Calculated properties

cesium cadmium fluoride (Cs$_2$CdF$_4$) (space group I4/mmm), (001)-oriented surface, 14.9 Å thick film by PBE => mean distance to the nearest neighbour 2.492 Å, distance between the film's outermost nuclei 11.90 Å, shortest distance between two atoms 2.213 Å
ordered Sn$_{0.5}$Ge$_{0.5}$Se (space group Pmn2$_1$) by rVV10 => formation energy -0.36 eV per atom
ordered Zr$_{0.5}$Ti$_{0.5}$N(010) surface (space group Pmmn), 8.8 Å thick film by r2SCAN+rVV10 (remark: doubtful: it includes the strain energy of another functional's geometry) => surface energy 1.75 J/m²
scandium indium gallium oxide (ScIn$_2$GaO$_6$) (space group R3), Pb substitutional on Ga, 1 of 4 replaced by r2SCAN => largest spin moment on one atom 0.132 μB
ordered Ga$_{0.5}$Al$_{0.5}$P$_{0.5}$Sb$_{0.5}$(11-20) surface (space group P3m1), 6.1 Å thick film by PBE+D3(BJ) => ionization energy 5.03 eV
Zr-Ir-Au-Sn compound Zr$_2$IrAuSn$_2$ (space group R3m), (11-20)-oriented surface, 4.5 Å thick film by LDA => electron affinity 4.22 eV
ordered Hf$_{0.5}$Zr$_{0.5}$O$_2$ (space group Pmmm) by PBEsol => density 7.369 g/cm³, mean distance to the nearest neighbour 2.082 Å, lattice constant a 3.220 Å, lattice constant b 6.833 Å, lattice constant c 6.835 Å, mean distance from Zr to its 6 nearest neighbours 2.093 Å
2H-SiC by PBE => volume 10.6 Å³ per atom; vs experimental value: volume = 10.34 Å³/atom (diffraction)
Li-Be-Ir-Cu compound LiBeIrCu (space group F-43m), Zn substitutional on Cu, 1 of 8 replaced by PBEsol => density of states within about 0.4 eV of the Fermi level 0.250 states/eV per atom
cesium scandium chloride (CsScCl$_3$) (space group Pm-3m) by PBEsol => density 3.619 g/cm³, mean distance to the nearest neighbour 2.745 Å, lattice constant a 5.071 Å, mean distance from Cl to its 2 nearest neighbours 2.535 Å
InSb$_3$Se$_3$Te$_3$ (space group Pm) by PET-OMat-S+D3(BJ) (machine-learned potential) (remark: without LO-TO splitting) => highest zone-center phonon 184 cm⁻¹
mercury zinc telluride (Hg$_2$ZnTe$_3$) (space group C2), neutral Zn on the Hg site, 24-atom host supercell by PBEsol => mean outward shift of the defect site's first shell of neighbours -0.189 Å, largest shift of a host atom 0.217 Å
CuPt-ordered InGaSb2 (space group R3m), neutral Sb vacancy (next to 3 Ga and 1 In), 28-atom cell by PBE => calculated widest gap near the Fermi level 0.232 eV, calculated gap between filled and empty levels 0.000 eV; vs experimental value: undoped Ga0.5In0.5Sb (alloy, F-43m): band gap = 0.34 eV
MoN (space group Amm2), Nb substituting for Mo, under -3% of biaxial strain in the (10-10) plane, 1 in 16 by r2SCAN => substitution energy -1.73 eV
lithium scandium oxide (LiScO$_2$) (space group P4$_1$2$_1$2), (001)-oriented surface, 9.9 Å thick film by rSCAN => ionization energy 5.29 eV
ordered Mg$_{0.5}$Cd$_{0.5}$S (space group P3m1), Te substitutional on S (next to 1 Cd and 3 Mg), 1 of 18 replaced by vdW-DF2 (remark: doubtful: it includes the strain energy of another functional's geometry) => substitution energy 1.64 eV